[hybrid DFT (HSE06)] ScGe2SbTe5 (space group P3m1): effective mass of electrons = 0.22 m₀
[BEEF-vdW] ordered Hf₀.₅Ti₀.₅Se₂ (space group C2/c) (remark: doubtful: it includes the strain energy of another functional's geometry): energy relative to the C2/m ordering = -0.869 meV per atom
[r²SCAN+rVV10] TiCu₂Al₅ (space group I4/mmm): formation enthalpy = -0.32 eV per atom
[PET-OMAD-S (machine-learned potential)] Y3ScO6 (space group R-3), +0.75% biaxial strain in the (10-10) plane: elastic strain energy = 1.234 meV per atom, mean in-plane stress (negative in compression) = 1.908 GPa
[rev-vdW-DF2] Hf₃SSe₂Te₃ (space group P3m1), +1.6% (0001) biaxial strain: density of electronic states g(E) within roughly 0.2 eV on either side of the Fermi level = 0.219 states/eV per atom, elastic strain energy = 4.029 meV per atom, mean in-plane stress (negative in compression) = 1.515 GPa
[OFR2] FeTi₂Ga₂ (space group P4/mbm), +3% biaxial strain parallel to (001), zero out-of-plane strain: density of electronic states g(E) within roughly 0.2 eV on either side of the Fermi level = 0.662 states/eV per atom, degree of spin polarisation around EF = 4.73 %, largest local magnetic moment (spin contribution) = 2.228 Bohr magnetons
[hybrid DFT (HSE06)] TaNb₂Cr₂N₅ (space group Imm2), pressure: 10 GPa: density of electronic states g(E) within roughly 0.2 eV on either side of the Fermi level = 0.278 states/eV per atom, degree of spin polarisation around EF = -13.96 %, largest local magnetic moment (spin contribution) = 2.497 Bohr magnetons
[optB86b-vdW] MnAl₂B₂ (space group P4/mbm): density of electronic states g(E) within roughly 0.2 eV on either side of the Fermi level = 0.572 states/eV per atom, degree of spin polarisation around EF = -24.65 %, largest local magnetic moment (spin contribution) = 0.351 Bohr magnetons
[DFT (PBEsol)] Mn₂Ni₃ (space group I4/mmm) (remark: not the ground state; doubtful: it relaxed to a cell whose proportions differ from the given one's by over 8%): density of electronic states g(E) within roughly 0.2 eV on either side of the Fermi level = 1.217 states/eV per atom, degree of spin polarisation around EF = 11.33 %, largest local magnetic moment (spin contribution) = 3.110 Bohr magnetons
[PBE0-1/3] Ne (space group Fm-3m): calculated band gap = 16.69 eV; vs lab value: Ne (Fm-3m): band gap 21.58 eV (at an unstated temperature, by optical transmission, on a film)
[hybrid DFT (HSE06)] HfIrCuIn (space group F4̄3m): calculated band gap = 0.00 eV
[SevenNet-l3i5 (machine-learned potential)] Mo₃Fe₂ (space group P4/mmm): lowest zone-center optical phonon frequency (negative if imaginary) = 58.04 cm^-1
[r²SCAN+rVV10] Ta₂HfSiC₄ (space group P3m1): density of electronic states g(E) within roughly 0.2 eV on either side of the Fermi level = 0.331 states/eV per atom
[PET-OMat-S (machine-learned potential)] Cd3ZnS3Se (space group R3m): average volume per atom = 20.5 Å^3/atom
[rSCAN] YZrSbO₆ (space group P3̄1m) (remark: doubtful: it includes the strain energy of another functional's geometry): formation enthalpy = -2.98 eV per atom
[DFT (r2SCAN)] VPt₄Ni₃Si₄ (space group Pm): formation enthalpy = -0.60 eV per atom